In the lab, TeO2 (Pbca) shows a volume of 15.36 Å³/atom (diffraction). HSE06+D3 gives beta-tellurium dioxide (Pbca, No. 61) an atomic volume of 16 Å³/atom.

WC gives SrSe2 (strontium selenide) (Pnnm, No. 58) an atomic volume of 33 Å³/atom.

In the lab, VS (P63/mmc) shows a volume of 14.21 Å³/atom (diffraction). SevenNet-l3i5 (machine-learned potential) predicts that NiAs-type vanadium monosulfide has an atomic volume of 13 Å³/atom.

r2SCAN gives MoTlCl6 (molybdenum thallium chloride) (Fm-3m, No. 225) an atomic volume of 41 Å³/atom.